1. NiSi2 in P-3m1, (11-20) surface, 5.7 Å film: MACE-MPA-0 (machine-learned potential) surface energy γ 1.16 J/m2
2. HfSi2 in C2/c: DFT-PBEsol DOS near EF (about ±0.4 eV) 0.247 states/eV per atom
3. orthorhombic Na₅LiC₆ in Imm2, (010) face, 12.1 Å thick film: DFT-r2SCAN computed direct band gap 3.760 eV
4. monoclinic Na₃In₂CoO₆ in C2/m, N-on-O substitution (6-fold site), with 16.7% nitrogen: DFT-PBEsol cell spin magnetic moment 1 μB, maximum local spin moment 0.571 μB
5. LaGdPt2Bi2 in P-4m2: SevenNet-0+D3(BJ) (machine-learned potential) maximum phonon frequency at Γ (simulation cell) 145.4 1/cm, mixing enthalpy with respect to F4̄3m GdPtBi and F4̄3m LaPtBi 3.279 meV atom⁻¹
6. rutile ZnF2 in P42/mnm, (110) surface, 6.7 Å film: MACE-MPA-0 (machine-learned potential) surface energy γ 0.35 J/m2
7. monoclinic ordered Ga₀.₅Al₀.₃₇₅In₀.₁₂₅P in Pm: DFT-HSE06 (remark: doubtful: it includes the strain energy of another functional's geometry) mixing enthalpy with respect to Pm GaAlP₂ and Pm GaInP₂ 3.146 meV atom⁻¹
8. AlB2-type YB₂: DFT-PBE DOS near EF (about ±0.4 eV) 0.331 states/eV per atom
9. WTiC2 in R-3m, neutral Ti vacancy, 28-atom cell: DFT (LDA) DOS near EF (about ±0.4 eV) 0.300 states/eV per atom
10. rock-salt CsCl in Fm-3m, (001) surface, 13.8 Å film: SCAN computed band gap 5.37 eV [experiment: bulk CsCl (Pm-3m): band gap = 8.0 eV]
11. tetragonal PaC₂ in I4/mmm, (001) face, 9.1 Å thick film: DFT-r2SCAN DOS near EF (about ±0.2 eV) 0.741 states/eV per atom
12. tetragonal NiS in P4₂/mmc, neutral Ni vacancy, 32-atom supercell: RPBE computed ε(lowest unoccupied) − ε(highest occupied) 0.000 eV
13. BaAgBi in P63/mmc: DFT-r2SCAN volume 33.5 A^3/atom [experiment: volume = 32.17 Å³/atom (293 K, diffraction)]
14. rhombohedral TiVC₂ in R3̄m, (112̄0) face, 6.0 Å thick film: DFT-PBE DOS near EF (about ±0.2 eV) 0.487 states/eV per atom
15. rhombohedral ordered Sc₀.₄In₀.₂Al₀.₄N in R3̄m, Ga-on-Al substitution, 1 out of 8: DFT-PBE substitution energy 2.20 eV
16. orthorhombic Mn₂FeGe in Ama2, (100) face, 8.3 Å thick film: DFT-PBE mean NN distance 2.499 angstrom, film thickness t from the outermost nuclear positions 6.646 angstrom, closest atom–atom distance 2.457 angstrom